Simulation summary

| formula | symmetry | case | theory | remark | result | observed |
|---|---|---|---|---|---|---|
| AlGe2TaO6 | P4/mmm | - | DFT (PBEsol) | - | volume 11.4 A^3/atom | - |
| ordered InP0.5As0.5 | P-4m2 | - | DFT (PBE) | doubtful | elastic constant C44 33.87 GPa; Poisson's ratio (Voigt–Reuss–Hill average) 0.295; calculated Vickers hardness (empirical relation) 3.837 GPa; isotropic aggregate VP 4.210 km/s; speed of sound (shear waves, polycrystal) 2.271 km/s; θD from elastic constants 247.7 K | - |
| Co4GeSi3 | R3 | +3% biaxial strain in the (10-10) plane | mBJ | - | theoretical E_gap 0.00 eV | - |
| trigonal kalsilite (KAlSiO4) | - | biaxial ε∥ = -2%, (0001) plane | AM05 | - | volume 14.1 A^3/atom | unstrained KAlSiO4 (P31c): volume 14.32 Å³/atom (diffraction) |
| TaVO5 | P2/m | biaxial ε∥ = +2%, (001) plane | GLLB-SC | doubtful | effective mass of electrons 1.78 m_e | - |
| Hg2PbP2 | P-4m2 | - | DFT (PBE) | - | D(E) averaged from about 0.2 eV below to about 0.2 eV above EF 0.470 states/eV per atom; Hill-averaged shear modulus GH 14.49 GPa; modulus of elasticity (Hill average) 40.00 GPa; elastic constant C11 82.31 GPa; elastic constant C12 35.94 GPa; elastic constant C13 44.41 GPa | - |
| InAl3As3Sb | Ima2 | - | PBE+D3(BJ) | - | directionally averaged hole effective mass (harmonic mean) 0.205 m_e | - |
| Nb2WMoSe8 | Pmm2 | uniaxially strained by -1.5% along [001] | r2SCAN+D3(BJ) | - | volume 21.0 A^3/atom | - |
| wurtzite ZnO | P63mc | +1% uniaxial strain along [0001] | PET-OMat-S (machine-learned potential) | - | volume 12.4 A^3/atom | unstrained ZnO (P63mc): volume 11.90 Å³/atom (293 K, diffraction) |
| Li3Al2 | R-3m | biaxial ε∥ = +2%, (0001) plane | PET-MAD-S 1.6 (machine-learned potential) | - | strain energy per atom 4.989 meV per atom; average of the two in-plane principal stresses (tension taken as positive) 2.340 GPa | - |
| InGa2AlO6 | R3 | -1% biaxial strain in the (0001) plane | DFT (PBE) | - | unit cell dimension a 5.092 Å; unit-cell edge length c 13.75 Å; density 6.087 g/cm3; nearest-neighbor distance averaged over all atoms 1.943 Å; d_min(O–first shell) 1.903 Å; longest O–neighbour distance in the first coordination sphere 2.283 Å | - |
| MoSeTe | P-6m2 | - | r2SCAN+rVV10 | - | formation energy -0.49 eV/atom | - |
| TaV2W3 | Cmmm | - | DFT-LDA | - | longest V–neighbour distance in the first coordination sphere 3.101 Å | - |
| NaSr2NbS6 | Fm-3m | - | SevenNet-l3i5 (machine-learned potential) | - | volume 25.0 A^3/atom | - |
| Cs3CoBr5 | I4/mcm | antiferromagnetic order between adjacent (101) planes | DFT (PBE) | - | density 3.810 g/cm3; nearest-neighbor distance averaged over all atoms 2.980 Å | - |
| Mg3ZnS4 | Pm-3m | - | DFT (PBEsol) | - | density 3.258 g/cm3; nearest-neighbor distance averaged over all atoms 2.570 Å; unit cell dimension a 5.141 Å; mean S-site bond distance (CN = 6) 2.570 Å | - |
| Pt2PdNiSi4 | Pm | - | DFT (PBEsol) | - | formation energy -0.66 eV/atom | - |
| SrLa2SnO6 | P21/c | under 1.5 GPa pressure | HSE06@PBE | - | theoretical Eg (direct) 3.508 eV | - |
| HfSnO4 | Cmmm | biaxial ε∥ = +2%, (001) plane | DFT-LDA | - | lowest zone-center optical phonon frequency (negative if imaginary) 119.7 1/cm; orientationally averaged electronic relative permittivity εr,∞ 4.600 | - |
| Ba2HfZrO6 | P4/mmm | - | DFT (PBE) | - | theoretical E_gap 3.36 eV | - |
| YSc2N3 | C2/m | biaxial ε∥ = +1.5%, (001) plane | DFT (PBE) | - | strain energy per atom 7.182 meV per atom; average of the two in-plane principal stresses (tension taken as positive) 5.942 GPa | - |
| Ba2RuPbO6 | P4/mmm | - | MACE-MPA-0 (machine-learned potential) | - | volume 15.2 A^3/atom | - |
| In4PAs3 | P-43m | +0.8% uniaxial strain along [111] | PET-OMAD-S (machine-learned potential) | - | lowest zone-center optical phonon frequency (negative if imaginary) 51.94 1/cm | - |
| Al4TeSeS2 | Pm | - | rSCAN | - | directionally averaged hole effective mass (harmonic mean) 0.961 m_e | - |
| ScGa2AlO6 | P4/mmm | - | DFT (PBEsol) | - | D(E) averaged from about 0.2 eV below to about 0.2 eV above EF 0.618 states/eV per atom | - |
| Cd2SSe | P3m1 | +0.5% uniaxial strain along [0001] | HSE06 hybrid DFT | - | theoretical E_gap 1.78 eV | - |
| Li2SiO3 (dilithium metasilicate) | Cmc21 | -2.4% biaxial strain parallel to (100), zero out-of-plane strain | PET-OMat-S (machine-learned potential) | - | strain energy per atom 6.820 meV per atom; average of the two in-plane principal stresses (tension taken as positive) -4.746 GPa | - |
| Ag2ZnC4N4S4 | C2/c | - | DFT (PBEsol) | - | volume 20.1 A^3/atom | volume 19.50 Å³/atom (178 K, diffraction) |
| Rh3Cu | Pmmm | - | DFT (PBEsol) | - | speed of sound (shear waves, polycrystal) 3.227 km/s; θD from elastic constants 454.7 K | - |
| TaZr2C2N | P3m1 | - | PET-OMAD-S (machine-learned potential) | - | volume 11.8 A^3/atom | - |
| HfSn3S8 | - | 2D sheet | DFT-LDA | - | effective mass of electrons 0.33 m_e | - |
| Fe2CoIn | P4/mmm | - | PET-OMat-S (machine-learned potential) | - | bulk modulus 135 GPa | - |